crystal, symmetry, functional, result, experiment
PbCdH4, P4/mmm, PET-MAD-S 1.6 (machine-learned potential), heat of formation 0.47 eV atom⁻¹, -
rock-salt barium telluride, -, DFT (PBEsol), volume 41.8 Å^3/atom, volume = 42.62 Å³/atom (diffraction)